| crystal | space group | case | functional | remark | result | experiment |
|---|---|---|---|---|---|---|
| BaAg2Ga2 | I4/mmm | - | WC | - | min. optical phonon freq. at Γ (imag. as negative) 28.04 cm⁻¹ | - |
| Al3GaGeO8 | Cm | - | r2SCAN | - | electron effective mass 0.38 m0 | - |
| In3GaAs3Sb | Cm, no. 8 | - | TPSSh | - | calculated E_gap 0.29 eV | - |
| Sc2SnO5 | Cmc21 | - | HSE06 | - | V/N 11.8 Å^3/atom | - |
| silicon carbide | Imm2, no. 44 | - | r2SCAN | - | V/N 11.3 Å^3/atom | SiC (R3m): volume 10.36 Å³/atom (diffraction) |
| Zn4BeSSe4 | R3m, no. 160 | - | PBEsol | - | hole effective mass mh* harmonically averaged over directions 0.290 m0; G_VRH 32.67 GPa; modulus of elasticity (Hill average) 84.79 GPa; second-order elastic constant C11 118.5 GPa; second-order elastic constant C12 47.08 GPa | - |
| Zn2Mg2S2SeTe | Pm, no. 6 | - | HSE06 | - | calculated E_gap 2.61 eV | - |
| AgPd2Sb | Fm-3m, no. 225 | - | r²SCAN+rVV10 | - | electronic density of states near the Fermi level (within about 0.2 eV) 0.455 states/eV per atom; mean carrier speed at the Fermi energy 6.976 10⁵ m/s | - |
| AgO | P42/mmc | - | PBEsol | - | resistivity–mean free path product in the basal plane 21.07 10⁻¹⁶ Ω m²; c-axis resistivity–mean free path product 12.14 10⁻¹⁶ Ω m² | - |
| ZnGePAs | R3m, no. 160 | at 4 GPa | PBEsol | - | min. optical phonon freq. at Γ (imag. as negative) 59.41 cm⁻¹ | - |
| AlBAs2 | P-4m2, no. 115 | - | HSE06 | - | calculated Eg^dir 1.417 eV | - |
| In2Au3Ni | P-3m1, no. 164 | - | HSE06 | - | V/N 17.6 Å^3/atom | - |
| Ti4Ru3Cu | Pmmm | - | optB88-vdW | - | electronic density of states near the Fermi level (within about 0.2 eV) 0.625 states/eV per atom | - |
| ordered PbSe0.8Te0.2 | R3m, no. 160 | at the lattice parameters of Hg5Se4Te | PBEsol | without LO-TO splitting | highest-frequency Γ mode without LO–TO splitting 189 cm⁻¹ | - |
| Al5GaAs6 | C222, no. 21 | - | PBEsol | - | G_VRH 39.89 GPa; modulus of elasticity (Hill average) 101.0 GPa; VRH Poisson's ratio 0.266; HV (empirical estimate) 6.023 GPa; longitudinal wave velocity of the polycrystalline aggregate 5.621 km/s | - |
| Ag2AcBSe4 | I222, no. 23 | - | r2SCAN | - | V/N 23.0 Å^3/atom | - |
| BiIn2Ni3 | P-6m2, no. 187 | - | HSE06 | - | second-order elastic constant C44 44.09 GPa; VRH Poisson's ratio 0.312; longitudinal wave velocity of the polycrystalline aggregate 4.243 km/s; transverse sound velocity vt of the polycrystalline aggregate 2.217 km/s; Debye characteristic temperature from elastic data 283.5 K | - |
| ScCa2C3 | Immm, no. 71 | - | HSE06 | - | calculated E_gap 0.00 eV | - |
| MoTaSi2As2 | P4mm, no. 99 | - | PBEsol | - | calculated E_gap 0.00 eV | - |
| SrPdAu4 | F-43m | - | HISS+SOC | - | electronic density of states near the Fermi level (within about 0.2 eV) 0.171 states/eV per atom | - |
| Al3GaAsSb3 | P3m1, no. 156 | - | optB88-vdW | - | heat of formation -0.27 eV atom⁻¹ | - |
| In3BiS2Te4 | R3m, no. 160 | - | rVV10 | - | min. optical phonon freq. at Γ (imag. as negative) -39.81 cm⁻¹ | - |
| LaPtSbO6 | P312 | -0.8% biaxial strain in the (0001) plane | PBEsol | - | energy relative to the unstrained structure 1.356 meV/atom; ⟨σ∥⟩ (tension positive) -1.965 GPa | - |
| Cu3Ti | P4/mmm, no. 123 | - | SG4 | - | V/N 12.6 Å^3/atom | - |
| ordered Al2Se1.5S1.5 | P1, no. 1 | - | HSE06 | - | heat of formation -1.09 eV atom⁻¹ | - |
| RuCoNiAl3 | P4mm | +2% biaxial strain in the (110) plane, other dimensions held | MACE-MPA-0 (machine-learned potential) | - | min. optical phonon freq. at Γ (imag. as negative) 107.6 cm⁻¹ | - |
| GaPd2Si | P4/mmm, no. 123 | - | PET-OMat-S (machine-learned potential) | - | second-order elastic constant C44 23.91 GPa; VRH Poisson's ratio 0.407; longitudinal wave velocity of the polycrystalline aggregate 4.267 km/s; transverse sound velocity vt of the polycrystalline aggregate 1.693 km/s; Debye characteristic temperature from elastic data 232.8 K | - |
| PdYLiSi | F-43m, no. 216 | - | HSE06 | - | calculated Eg^dir 1.173 eV | - |
| CdBeSSe | Pmc21, no. 26 | - | r2SCAN | - | heat of formation -0.90 eV atom⁻¹ | - |
| Pb2BiInS5 | Cmc21 | - | PBEsol | doubtful | electron effective mass 0.24 m0 | - |
| SrPbF6 | R-3 | - | r2SCAN | doubtful: two programs disagree under PBEsol | V/N 20.5 Å^3/atom | SrPbF6 (P42/mmc): volume 15.20 Å³/atom (diffraction) |
| MoNb3W4 | Cm, no. 8 | +0.75% equibiaxial strain in (001) | PET-MAD-S 1.6 (machine-learned potential) | - | V/N 16.8 Å^3/atom | - |